Computed values

rocksalt vanadium(III) nitride / B3LYP / theoretical band gap: 1.70 eV; vs experiment: band gap 0 eV (NaCl type, a metal, no gap)
Pb$_{2}$NbO$_{8}$Se$_{2}$Cl (P2$_{1}$) / r2SCANh / lattice constant a: 8.659 Å / lattice constant b: 5.418 Å / lattice constant c: 10.787 Å / cell angle β: 112.42 degrees
chalcopyrite cadmium germanium diphosphide (I$\bar{4}$2d) / BLYP / lattice constant a: 5.911 Å / lattice constant c: 11.226 Å; vs experiment: a = 5.741, c = 10.775 Å
half-Heusler BiPdLa / r2SCAN0 / lattice constant a: 6.899 Å; vs experiment: a = 6.82 Å
beta-Na2S2 (P63/mmc) / r2SCAN+rVV10 / formation energy: -1.01 eV per atom; vs experiment: formation enthalpy -398 kJ/mol (powder, 298.15 K, experimental value quoted from the National Bureau of Standards tables)
α-manganese monoarsenide (P6$_{3}$/mmc), r²SCAN-relaxed geometry / RPA / cohesive energy: 3.02 eV per atom
B2 caesium chloride / revPBE / elastic constant C33: 27.1 GPa / elastic constant C44: 1.7 GPa / elastic constant C66: 1.7 GPa; vs experiment: C44 8.07 GPa (cubic, single crystal, 298 K)
nickel tantalate (NiTa$_{2}$O$_{6}$) (P4$_{2}$/mnm) / rev-vdW-DF2 / spin moment of Ni: 1.53 μB; vs experiment: ordered moment 1.6 μB (for Ni, 1.5 K, neutron powder diffraction)